At the GGA-PBEsol level, monoclinic LiNbO3 (P21/c, monoclinic) (ε_[100] = -2.25%, uniaxial) shows a cell volume per atom of 11.8 Å^3/atom. In the lab, unstrained LiNbO3 (R3c) shows a volume of 10.61 Å³/atom (293 K, diffraction). At the WC level, wurtzite AlSb (+0.5% (11-20) biaxial strain) shows an E_strained − E_unstrained of 0.507 meV/atom and a mean biaxial stress (tension positive) of 0.540 GPa. At the DFT-LDA level, orthorhombic Ga4Sb3Bi (Pmm2, orthorhombic) shows an E_form of -0.11 eV per atom. According to DFT-LDA, Y2C3 (I-43d) (+1.5% biaxial strain in the (001) plane) has a DOS within ~0.4 eV of EF of 0.355 states/eV per atom. According to GGA-PBE, orthorhombic La2Co3 (Cmce, orthorhombic) (ε_[100] = +3%, uniaxial) has a cell volume per atom of 19.2 Å^3/atom. Experimentally, unstrained La2Co3 (Cmce) has a volume of 19.59 Å³/atom (diffraction). According to EAM (force field), tetragonal Ti2CuAl (P4/mmm, tetragonal) (+1% (001) biaxial strain) has a cell volume per atom of 16.1 Å^3/atom. According to GGA-PBEsol, trigonal TiSiC2 (P3m1, trigonal) has an E_form of -0.12 eV per atom. At the GGA-PBEsol level, InGaSb2 (F-43m) shows a cell volume per atom of 31.6 Å^3/atom. At the GGA-PBEsol level, YGaAl2O6 (R3) shows a cell volume per atom of 10.0 Å^3/atom. At the GGA-PBEsol level, Cu2CN2 (I4/mmm) (-2.25% biaxial strain in the (100) plane) (remark: without LO-TO splitting) shows a highest phonon wavenumber at q = 0 (without LO–TO splitting) of 1993 1/cm. According to PET-OMat-S (machine-learned potential), rhombohedral Na2BiSbO6 (R3, rhombohedral) has a cell volume per atom of 14.4 Å^3/atom. At the GGA-PBEsol level, CrVO4-III (remark: not the ground state) shows a longest center-to-vertex distance in the O coordination polyhedron of 1.981 Å.